Calculated properties

Compound  Space group  Case  Theory  Remark  Result  measured
Ca2Au8Sn  No. 2  neutral Ca interstitial, 33-atom cell, from the pure elements  DFT-HSE06  doubtful: it includes the strain energy of another functional's geometry  formation energy -0.43 eV  -
CaIr2GaSi  P4/nmm  (100) surface, 8.2 Å film  DFT (LDA)  -  density of states within about 0.2 eV of the Fermi level 0.429 states/eV per atom  -
K2HgTe2  No. 12  -  DFT-PBEsol  -  calculated band gap 1.52 eV  -
HfTi5In6  No. 71  -  SevenNet-l3i5 (machine-learned potential)  -  volume 19.7 Å³ per atom  -
MgZnS2  I-42d  (110) surface, 3.9 Å film  DFT-r2SCAN  -  electron affinity 2.95 eV  -
MgV2O6  No. 12  -  DFT-PBEsol  doubtful: this method may have relaxed the cell to another structure than the given one  lattice constant a 9.893 Å; lattice constant c 6.994 Å  a = 9.296, b = 3.5, c = 6.741 Å (monoclinic brannerite-type, powder XRD, on the paper's own axes)
PtNi3Zn4  No. 47  neutral H in an interstitial position, 32-atom cell  DFT-HSE06  -  density of states within about 0.4 eV of the Fermi level 0.222 states/eV per atom  -
Cd2Hg4Se5S  No. 1  -  Stillinger-Weber (force field)  -  transverse speed of sound in a polycrystal 1.789 km/s; elastic Debye temperature 197.4 K  -
Cs2Ni3S4  No. 194  Bi-on-Ni substitution, 1 in 12  BLYP  doubtful: it includes the strain energy of another functional's geometry  substitution energy 2.09 eV  -
Ca2VO4  No. 55  (010) surface, 13.7 Å film  DFT-HSE06  -  ionization potential 4.28 eV  -
Mn3Rh2Se8  C2/m  Mo substituting for Mn (site 1 of 2), 1 in 6  DFT-r2SCAN  not the ground state  density of states within about 0.4 eV of the Fermi level 0.295 states/eV per atom; spin polarisation near the Fermi level 55.61 %; net spin moment of the cell 20.99 μB; largest spin moment on one atom 4.457 μB  -
TiCuSb  I4/mmm  -  DFT-PBEsol  -  bulk modulus 122 GPa  -
CoPtCu  No. 99  -  EAM (force field)  -  bulk modulus 178 GPa  -
Sr2SnO4  No. 138  Mn-on-Sn substitution, 1 in 4  PBEsol+U  -  net spin moment of the cell 3 μB; largest spin moment on one atom 2.935 μB  -
Nb2Co7  -  (001) thin film, about 12 Å thick  DFT-r2SCAN  doubtful  work function 4.80 eV  -
Co2AgCu  P3m1  -  N12  -  density of states within about 0.4 eV of the Fermi level 0.795 states/eV per atom; spin polarisation near the Fermi level -55.80 %; largest spin moment on one atom 1.596 μB  -